Computed values

At the r2SCAN+rVV10 level, V2OTe2 in I4/mmm shows a largest atomic moment of 1.27 μB, a magnetisation of 0.00 T, a size of the spin polarisation at Fermi level of 0.0 % and a lead of parallel spins over the best other order of -58 meV per magnetic atom. According to r²SCAN, CsNaCu6S4 in C2/m has an energy of formation of -0.54 eV/atom. At the r2SCAN+rVV10 level, SrCaNCl in P21/m, monoclinic shows a net moment of 0.00 μB/atom. At the r2SCAN+rVV10 level, lithium boron nitride (Li3BN2) in C2/c, monoclinic shows a density of 1.80 g/cm³, an energy above competing phases of 18 meV/atom and a cohesive energy of 4.42 eV/atom. As measured, Li3BN2 (α, tetragonal, P42212) has a density of 1.75 g/cm³ (experimental density). According to r²SCAN, ScMgTl in Cmmm, orthorhombic has a bulk modulus of 59 GPa. At the r²SCAN level, lithium osmate (LiOsO3) in Pmma, orthorhombic shows an energy of formation of -1.43 eV/atom. At the r²SCAN level, Na3Hg2 in P42/mnm shows a density of 5.68 g/cm³, an energy above competing phases of -9 meV/atom, a cohesive energy of 1.06 eV/atom and a states at Fermi level of 0.35 per eV per atom. In experiments on Na3Hg2 (P42/mnm), the density is 5.66 g/cm³ (Na3Hg2 type, X-ray density from lattice parameters). According to r²SCAN, Mg2NBr in R-3m, rhombohedral has a net moment of 0.00 μB/atom. According to PBE, FeB-type HfB in Pnma has a shear modulus of 161.8 GPa and a Young's modulus of 380 GPa. According to PBE, B-Ta2O5 in C2/c has a density of 8.46 g/cm³ and a cohesive energy of 7.38 eV/atom. Measurements on Ta2O5 (rhombic) find a cohesive energy of 7.1745 eV per atom (0 K). Measurements on Ta2O5 (tetragonal (high)) find a density of 8.5 g/cm³. At the r2SCAN+rVV10 level, NaOH·H2O in P2 shows an energy of formation of -1.24 eV/atom. In experiments on NaOH(H2O) (Pbca), the formation enthalpy is -173.24 kcal/mol, or -1.2521 eV/atom. At the PBE level, TlNi2Se2 in I4/mmm, tetragonal shows a volume of 20.6 Å³/atom. When it is measured, the volume is 20.28 Å³/atom (diffraction).